Computed values

* dipotassium sulfate [Pnma]: PBEsol (remark: the highest polar mode's) long-wavelength transverse optical (TO) phonon frequency 1135 cm⁻¹
* triclinic disilver dimolybdate: HSE06 (remark: it relaxed far from the starting structure) calculated minimum direct band gap 3.46 eV; vs observed: smallest direct gap 2.71 eV (diffuse reflectance)
* chalcopyrite cadmium silicon diphosphide: LDA highest Γ-point phonon frequency including LO-TO splitting 503 cm⁻¹
* spinel zinc gallium oxide [Fd-3m], at the r2SCAN geometry: an optimally tuned hybrid with spin-orbit coupling calculated minimum direct band gap 5.40 eV
* V4Ba3O13 [C2/c]: r²SCAN+D4 unit-cell parameter a 15.947 angstrom, lattice constant b 8.848 angstrom, unit-cell parameter c 10.194 angstrom, lattice angle β 112.05 deg; vs observed: a = 16.107, b = 8.949, c = 10.171 Å (powder XRD, on the paper's own axes)
* KAg2SbS4 [I-42m]: HSE06 volume per atom 26 Å^3/atom; vs observed: volume 25.01 Å³/atom (diffraction)
* MnNa2Ge2Se6 [I4/mcm]: PBE0 site-resolved spin magnetic moment of Mn 4.43 Bohr magnetons
* B2 zirconium cobalt: r²SCANh E_f -0.4 eV per atom; vs observed: formation enthalpy -71.6 kJ/mol (298 K, direct synthesis calorimetry)
* monoclinic potassium chlorate(V): r²SCAN+rVV10 E_f -0.9 eV per atom; vs observed: formation enthalpy -93.5 kcal/mol (monoclinic, 298 K)
* baddeleyite (zirconium(IV) oxide): PBE volume per atom 12 Å^3/atom; vs observed: volume 11.72 Å³/atom (diffraction)
* fcc Ca [Fm-3m]: revPBE stiffness matrix element C33 21.3 GPa, stiffness matrix element C44 13.9 GPa, stiffness matrix element C66 13.9 GPa; vs observed: C44 14 GPa (single crystal)
* orthorhombic LaFeO3 [Pnma]: AM05 site-resolved spin magnetic moment of Fe 2.41 Bohr magnetons; vs observed: ordered moment 4 μB (for Fe, 290 K, neutron powder diffraction)
* Ruddlesden-Popper ZrBa2S4: HSE06+D3 unit-cell parameter a 4.905 angstrom, unit-cell parameter c 15.536 angstrom; vs observed: a = 4.854, c = 15.911 Å (single crystal, 100 K, single-crystal X-ray diffraction)
* In2Li2GeS6 [Cc], at the r2SCAN geometry: r²SCAN with independent particles and HSE06's gap, where absorption reaches 1 per μm calculated optical energy gap 3.57 eV; vs observed: optical gap 3.45 eV (at an unstated temperature)
* AlB2-type zirconium boride: PBE stiffness matrix element C33 431 GPa, stiffness matrix element C44 250 GPa, stiffness matrix element C66 252 GPa; vs observed: C33 436 GPa (hexagonal), C44 247.5 GPa (single crystal, 300 K), C66 255.4 GPa (single crystal, 300 K, rectangular parallelepiped resonance)
* rock-salt CaSe [Fm-3m]: r²SCANh volume per atom 26 Å^3/atom